Calculated properties

[MACE-MPA-0 (machine-learned potential)] scandium hafnium aluminum nitride Sc2HfAlN (P4/mmm): elastic tensor component C44 = 89.76 GPa, Hill-averaged Poisson ratio = 0.225, longitudinal acoustic velocity (polycrystalline average) = 6.188 km/s, v_t (polycrystal) = 3.685 km/s, Debye temperature Θ_D from the average sound velocity = 473.1 K
[r2SCAN+SOC] CaScCu2Pb2 intermetallic (P-3m1), +1% (0001) biaxial strain: theoretical energy band gap = 0.0 eV
[HSE] GeC2Si5 (I-4): atomic volume = 15 A^3/atom
[r²SCAN] Cd5STe2Se2 (P1): m_e* = 0.10 m₀
[mBEEF] molybdenum nitride MoN (P6_3/mmc): DOS within ~0.2 eV of E_F = 0.349 states/eV per atom
[r²SCAN] francium lutetium oxide FrLuO2 (P6_3/mmc): harmonic mean of the directional hole effective masses = 0.924 m₀
[DFT-LDA] Kr (P6_3/mmc), at a pressure of 3 GPa: atomic volume = 30 A^3/atom
[evGW@r2SCAN] Au2GeS3 (Cc): theoretical energy band gap = 0.9 eV
[r²SCAN] FeTaTeSe2 (Pm) (remark: not the ground state; doubtful: it includes the strain energy of another functional's geometry): enthalpy of mixing ΔH_mix from the P21/m end members FeTaTe3 and FeTaSe3 = 1.913 meV per atom
[DFT-LDA] MgY2Te4 (R-3m): m_e* = 0.43 m₀
[GGA-PBEsol] Al5N2P3 (Imm2), on the lattice of Al5N2As3 (remark: without LO-TO splitting): maximum zone-center phonon frequency (no LO-TO splitting) = 638 cm^-1
[r²SCAN] barium chromium fluoride BaCrF6 (R-3m), at a pressure of 8 GPa: a-axis length = 7.121 Å, lattice parameter c = 6.863 Å, crystal density = 5.014 g/cm3, mean nearest-neighbor separation = 1.915 Å, minimum distance from F to its nearest neighbors = 1.809 Å, longest F bond length in the first coordination shell = 1.809 Å; vs observed: BaCrF6 (R-3m) at ambient pressure: a = 7.328, c = 7.137 Å (diffraction)
[B1WC] manganese zinc telluride MnZnTe2 (P-4m2): highest spin moment of any atom = 4.227 μ_B
[MACE-MPA-0 (machine-learned potential)] PtCu2Al3 intermetallic (Cmmm): lowest optical phonon frequency at Γ (imaginary shown as negative) = 82.47 cm^-1
[r²SCAN] Ga4NP2As (R3m): atomic volume = 19 A^3/atom
[r²SCAN] FePtNi10 intermetallic (C2/m), -0.8% [010] uniaxial strain: DOS within ~0.4 eV of E_F = 0.949 states/eV per atom, degree of spin polarisation around E_F = -69.74 %, highest spin moment of any atom = 3.245 μ_B, E_strain = 0.365 meV per atom, σ_uniaxial (tensile > 0) = -1.341 GPa
[r²SCAN] δ′-NbN (P63/mmc), +0.75% uniaxial strain along [1-100]: theoretical energy band gap = 0.0 eV; vs observed: unstrained NbN (δ, cubic, Fm-3m): band gap = 0 eV (a metal, no gap)
[PET-OMat-S (machine-learned potential)] strontium lead copper antimonide SrPbCu2Sb2 (P-3m1): arithmetic mean of the Voigt and Reuss shear moduli = 26.91 GPa, aggregate Young's modulus Y (VRH) = 68.31 GPa, elastic tensor component C11 = 102.2 GPa, elastic tensor component C12 = 42.05 GPa, elastic tensor component C13 = 29.75 GPa, elastic tensor component C33 = 58.68 GPa
[PET-MAD-S 1.6+D3(BJ) (machine-learned potential)] potassium rubidium fluoride K3RbF4 (Cmmm) (remark: without LO-TO splitting): maximum zone-center phonon frequency (no LO-TO splitting) = 276 cm^-1
[r²SCAN] SnGe3Pb6 (I-4m2): DOS within ~0.2 eV of E_F = 0.210 states/eV per atom
[HSE] BaGa2 intermetallic (I4_1/amd): DOS within ~0.2 eV of E_F = 0.806 states/eV per atom
[HSE] lanthanum bismuth oxide LaBiO4 (C2/c): theoretical lowest direct band-gap energy E_dir = 2.468 eV
[GGA-PBEsol] Rb2Li2ZnCdSe4 (C222): v_t (polycrystal) = 1.843 km/s, Debye temperature Θ_D from the average sound velocity = 208.9 K
[r²SCAN] Al2Ga3P4Sb (R3m): formation energy = -0.5 eV atom⁻¹